Calculated properties

## copper fluoride (CuF3) (space group C2/m, monoclinic)
r2SCAN+D3(BJ) results
calculated Eg: 1.64 eV

## AgMg2GaTe4 (space group I-42m)
DFT (PBEsol) results
lowest Γ-point phonon frequency excluding acoustic modes (imaginary reported as negative): 36.45 cm-1

## SrNiCuZn (space group R3m)
PET-OMat-S (machine-learned potential) results
remark: without LO-TO splitting
top zone-centre optical mode: 236 cm-1

## Ti6SeO5 (space group P-62m, hexagonal), -2% biaxial strain in the (10-10) plane
PBEsol+DMFT results
calculated Eg: 0.00 eV

## molybdenum arsenide (MoAs) (space group P63/mmc, hexagonal)
r2SCAN-L results
mean density of states in a window of roughly ±0.2 eV centred on EF: 0.513 states/eV per atom

## hafnium zirconium oxide (HfZrO4) (space group Pmn21, orthorhombic)
hybrid DFT (HSE06) results
calculated minimum direct band gap: 4.669 eV

## Sc3GeSe2 (space group Immm, orthorhombic), +3% uniaxial strain along [100]
hybrid DFT (HSE06) results
mean density of states in a window of roughly ±0.2 eV centred on EF: 0.259 states/eV per atom
strain energy: 7.043 meV atom⁻¹
axial stress under uniaxial loading (tensile positive): 3.653 GPa

## CaLa2Au intermetallic (space group R-3m, rhombohedral)
r2SCAN+rVV10 results
remark: doubtful: it includes the strain energy of another functional's geometry
formation energy: -0.29 eV atom⁻¹

## orthorhombic OsB2 (space group Pmmn), -1% biaxial strain in the (001) plane
DFT (PBEsol) results
resistivity ρ at 300 K: 21.9 μΩ-cm
lab value: unstrained OsB2 (orthorhombic, Pmmn): resistivity = 36 μΩ cm (ceramic, 300 K, four-probe ac resistivity)

## CuInSn intermetallic (space group P63mc, hexagonal)
DFT (LDA) results
V/N: 20.6 Å3/atom

## Zr2TaRh9 intermetallic (space group P-3m1, trigonal)
DFT (PBEsol) results
bulk modulus B0: 255 GPa

## Ge2SSe3 (space group Cm, monoclinic), -3.6% biaxial strain in the (001) plane
PBEsol+D3(BJ) results
strain energy: 18.47 meV atom⁻¹
half-trace of the in-plane stress tensor (compression negative): -3.327 GPa

## Sr2OTe (space group P4/nmm)
MS-B86bl results
formation energy: -2.22 eV atom⁻¹

## beryllium mercury zinc telluride (BeHgZnTe3) (space group Imm2, orthorhombic)
DFT (PBEsol) results
formation energy: -0.26 eV atom⁻¹

## Mo2RhCo intermetallic (space group Pmmm, orthorhombic)
PET-MAD-S 1.6 (machine-learned potential) results
lowest Γ-point phonon frequency excluding acoustic modes (imaginary reported as negative): 110.6 cm-1

## NaZn2AlTe4 (space group I-42m)
PET-OMat-S (machine-learned potential) results
remark: without LO-TO splitting
top zone-centre optical mode: 301 cm-1